Formula & Space group & Case & Functional & Remark & Result & measured \\
\hline
ordered Ba₀.₅Sr₀.₅O & P4/mmm, tetragonal & cesium substitutional on barium, 1 in 8 & PBE & doubtful & net spin moment of the cell 1 μB & - \\
Ta3HfTi4Si8 & Pmm2 & - & PBE & - & density of states within about 0.4 eV of the Fermi level 0.597 states/eV per atom & - \\
bcc elemental barium & - & - & r2SCAN & - & volume 65 Å³/atom & volume = 63.44 Å³/atom (300 K, diffraction) \\
K₃NaBa₂Sn₂O₈ & P1, triclinic & - & PBE+D3(BJ) & - & mean electron effective mass 0.36 m_e & - \\
4H-stannic sulfide & - & two-dimensional structure, 1 layer & PET-OMat-S+D3(BJ) (machine-learned potential) & - & cleavage energy 0.3 J/m2 & - \\
1T'-molybdenum(IV) telluride & - & two-dimensional structure, 1 layer & PBE+D3(BJ) & - & cleavage energy 0.6 J/m2 & - \\
CoAgAl2 & P4/mmm & neutral Ag vacancy, 32-atom cell & PBEsol & - & mean outward shift of the defect site's first shell of neighbours -0.043 Å; largest shift of a host atom 0.061 Å & - \\
(100)-oriented CoNbO₄ surface & C2/m, monoclinic & 11.5 Å film & PET-MAD-S 1.6 (machine-learned potential) & doubtful: the cells may differ in a second way, such as a distortion that only some of them made, so their differences needn't come from the stated change & surface energy 1.6 J/m2 & - \\